Simulation summary

According to r2SCAN+rVV10, monoclinic Ni3Bi2Te2 (C2/m) has an E_exf per unit area of 30.9 meV/Å², an E_exf per atom of 98 meV/atom, an interlayer binding energy for an energetically more favourable stacking of 32.4 meV/Å², a monolayer DOS at E_F of 0.68 per eV per atom and a work function of the layer of 4.24 eV.
At the r2SCAN+rVV10 with HSE06 band edges level, CdI2-type tin diselenide shows a p-type pinning level above the valence band edge of 0.34 eV and an n-type doping limit below the CBM of -0.97 eV.
According to r2SCAN+rVV10 with HSE06 band edges, interstitial Cd in HgCd2S3 (Cmc21) (remark: further charges may be stable) has a charge-state transition level (0/2+) referenced to the VBM of 1.30 eV and a charge-state transition level (0/2+) under the CBM of 0.31 eV.
According to DFT-HSE06, monoclinic FeSbO2F2 (110) (C2/c) (outermost layer a half-occupied layer of F, subsurface a half-occupied layer of Fe, F, a half-occupied layer of F and SbO, from the bulk band edges) has a valence band maximum below the vacuum level of 7.5 eV.
According to r2SCAN+rVV10 with HSE06 band edges, substitutional Sb on the Se site (Sb_Se) in triclinic TeSe (P1) (site 1a: 0.73 0.77 0.84) (remark: further charges may be stable) has a charge-state transition level (-/0) referenced to the VBM of 0.01 eV and a charge-state transition level (-/0) under the CBM of 1.01 eV.
According to DFT-HSE06, the Al-O pair (Al_Si–O_N) in β-silicon nitride (remark: the host may rearrange around Al_Si–O_N(-2)) has a charge-state transition level (2-/0) referenced to the VBM of 4.74 eV and a charge-state transition level (2-/0) under the CBM of 1.04 eV.
At the r2SCAN+rVV10 with HSE06 band edges level, the W vacancy (V_W) in 2H-tungsten diselenide (P63/mmc) (growth conditions most conducive to defect formation) shows a defect formation energy ΔH_D,q (q = +2, E_F = E_V) of 4.33 eV, a defect formation energy ΔH_D,q (q = +1, E_F = E_V) of 3.69 eV, a defect formation energy ΔH_D,q (q = 0, E_F = E_V) of 3.67 eV, a defect formation energy ΔH_D,q (q = -1, E_F = E_V) of 4.18 eV, a defect formation energy ΔH_D,q (q = -2, E_F = E_V) of 5.10 eV and a defect formation energy ΔH_D,q (q = -3, E_F = E_V) of 6.58 eV.
At the r2SCAN with HSE06 band edges level, substitutional F on the Se site (F_Se) in monoclinic RuPSe (P21/c) shows a zero-phonon transition energy for electron capture by the q = +1 defect of 0.50 eV, a lattice reorganization energy λ (e⁻ capture, initial q = +1) of 0.22 eV, a mean phonon energy of the q → q − 1 electron-capture transition with q = +1 of 32 meV, a lower bound on the Huang–Rhys factor S for electron capture in charge state +1 of 6.9, a classical activation energy for non-radiative electron capture by a centre of charge +1 of 0.09 eV and a photoluminescence peak energy for radiative recombination of a conduction-band electron with the defect in charge state +1 of 0.28 eV.
At the r2SCAN+rVV10 level, the (01-12) surface plane of rhombohedral magnesium selenide (MgSe) (R3m) (outermost layer a half-occupied layer of Mg, subsurface Se, from the bulk band edges) shows a valence band maximum below the vacuum level of 7.3 eV.
At the r2SCAN+rVV10 level, stannite Cu2CdSiTe4 (110) (outermost layer Te, subsurface 2 Cu and, on the other side, outermost layer CdSiTe2, subsurface Te) shows an average surface energy of 0.60 J/m² and a mean direction-averaged surface stress (tensile positive) of 0.6 N/m.
At the r2SCAN+rVV10 with HSE06 band edges level, interstitial Se in Ge8Se7S (P-1) (remark: further charges may be stable) shows a charge-state transition level (2-/0) referenced to the VBM of 0.87 eV and a charge-state transition level (2-/0) under the CBM of 0.54 eV.
As measured, CoSO4 (Cmcm) has a formation enthalpy of -888 kJ/mol, or -1.534 eV/atom (powder, 298.15 K, calorimetry). At the r2SCAN+U level, alpha-cobalt sulfate shows an enthalpy of formation of -1.6 eV per atom.
According to DFT-r2SCAN, hexagonal sodium phosphide (0001) (outermost layer Na, subsurface NaP) has an isotropic surface stress f (tensile positive) of 0.7 N/m.
At the DFT-r2SCAN level, the (001) surface of Sr4Ti3IrO12 (P4/m) (ending in Sr2O2 over TiIrO4, from the bulk band edges) shows a valence band maximum below the vacuum level of 2.7 eV.
According to DFT-r2SCAN, tetragonal Mg2VRh5B2 (110) (P4/mbm) (outermost layer a half-occupied layer of V, subsurface MgRh2) has a Δz of surface V (positive away from the slab center) of -0.01 Å.
At the DFT-HSE06 level, Al on Ge's site in HfGeO4 (I41/a) shows a zero-phonon transition energy for electron capture by the q = 0 defect of 5.42 eV, a lattice reorganization energy λ (e⁻ capture, initial q = 0) of 1.39 eV, a mean phonon energy of the q → q − 1 electron-capture transition with q = 0 of 55 meV, a lower bound on the Huang–Rhys factor S for electron capture in charge state 0 of 25.1, a classical activation energy for non-radiative electron capture by a centre of charge 0 of 2.91 eV and a photoluminescence peak energy for radiative recombination of a conduction-band electron with the defect in charge state 0 of 4.03 eV.
According to r2SCAN+rVV10, monoclinic ZnSnSbP (010) (Cc) (outermost layer SnSb, subsurface P) has a specific surface energy of 0.8 J/m².
According to r2SCAN with HSE06 band edges, the O vacancy (V_O) in monoclinic SrSn(PO4)2 (C2/c) (crystallographic site 8f, atomic coordinates (0.05, 0.28, 0.1)) (remark: further charges may be stable) has a charge-state transition level (0/2+) referenced to the VBM of 2.89 eV and a charge-state transition level (0/2+) under the CBM of 2.94 eV.
At the DFT-HSE06 level, monoclinic CsSb2F7 (100) (C2/c) (outermost layer a half-occupied layer of Cs, subsurface F, from the bulk band edges) shows an EA of 0.1 eV.
At the r2SCAN with HSE06 band edges level, Al on Ta's site in B-Ta2O5 (C2/c) (remark: further charges may be stable) shows a charge-state transition level (-/0) referenced to the VBM of 0.90 eV, a charge-state transition level (-/0) under the CBM of 3.80 eV, a charge-state transition level (2-/-) referenced to the VBM of 1.25 eV and a charge-state transition level (2-/-) under the CBM of 3.44 eV.
At the r2SCAN with HSE06 band edges level, the O vacancy (V_O) in orthorhombic calcium tetraborate (CaB4O7) (Pmn21) (site 2a: 0 0.78 0.6) shows a ZPL (h⁺ capture at q = +1) of 4.34 eV, a reorganisation energy λ for hole capture by a centre of charge +1 of 2.41 eV, an average phonon energy for hole capture in charge state +1 of 101 meV, a lower bound on the HR factor for hole capture at charge +1 of 23.8, a classical NMP hole-capture barrier (initial charge state +1) of 0.39 eV and a PL peak position for radiative hole capture by the +1 charge state of 1.93 eV.
At the DFT-HSE06 level, a random mixed crystal of Cu2Zn0.125Mg0.875SiS4 (Pmn21) shows a calculated band gap of 3.0 eV.
According to DFT-r2SCAN, La on Ca's site in CaF2 (Fm-3m) (remark: the host may rearrange around La_Ca(-1)) has a charge-state transition level (-/0) referenced to the VBM of 7.70 eV.
At the DFT-HSE06 level, Sb on the Te site (Sb_Te) in alpha-antimony telluride (Wyckoff position 6c at (0, 0, 0.21)) shows a charge-state transition level (-/0) referenced to the VBM of 0.00 eV and a charge-state transition level (-/0) under the CBM of 0.45 eV.
When Na2Mg2NiH6 (Pnma) is measured, the volume is 11.89 Å³/atom (293 K, diffraction). According to DFT-r2SCAN, orthorhombic Na2Mg2NiH6 (Pnma) has a cell volume per atom of 11 Å^3/atom.
At the r2SCAN with HSE06 band edges level, interstitial O in NaTa3O8 (Ibam) shows a number of singly occupied orbitals in the +3 charge state of 1, a number of singly occupied orbitals in the +2 charge state of 0.00, a number of singly occupied orbitals in the 0 charge state of 0.00 and a number of singly occupied orbitals in the -2 charge state of 0.00.
At the DFT-r2SCAN level, the (10-1) surface of Na2Ba2B10O17(OH)2 (C2) (ending in OH (out of BOH) over O, BaBO2, B, B (out of BOH) and BO2, from the bulk band edges) shows a valence band maximum below the vacuum level of 6.5 eV.
At the r2SCAN with HSE06 band edges level, the O vacancy (V_O) in triclinic Bi3TaO7 (P-1) (on the 2i (0.47, 0.38, 0.69) site) shows a ZPL (h⁺ capture at q = 0) of 2.05 eV, a reorganisation energy λ for hole capture by a centre of charge 0 of 1.29 eV, an average phonon energy for hole capture in charge state 0 of 24 meV, a lower bound on the HR factor for hole capture at charge 0 of 52.7, a classical NMP hole-capture barrier (initial charge state 0) of 0.11 eV and a PL peak position for radiative hole capture by the 0 charge state of 0.76 eV.
According to DFT-HSE06, monoclinic Ti3TaO8 (001) (P2) (outermost layer 2 O, subsurface Ti, Ti, 2 O, 2 O and Ta, from the bulk band edges) has an EA of 3.5 eV.
According to r2SCAN+U, the (100) surface of BaFe2(P2O7)2 (P-1) (ending in O over half a plane of Ba and P) has an occupied surface-state level above the bulk VBM of 0.78 eV and an isotropic surface stress f (tensile positive) of 0.2 N/m.
According to DFT-HSE06, Hf on Y's site next to a vacancy of O in cubic Y2O3 (Ia-3) has a charge-state transition level (-/0) referenced to the VBM of 5.34 eV, a charge-state transition level (-/0) under the CBM of 0.32 eV, a charge-state transition level (2-/-) referenced to the VBM of 5.55 eV and a charge-state transition level (2-/-) under the CBM of 0.11 eV.
At the DFT-r2SCAN level, orthorhombic Ge2ON2 (Cmc21) shows a distance between the nearest germanium and oxygen atoms of 1.76 Å and a distance between the nearest germanium and nitrogen atoms of 1.82 Å.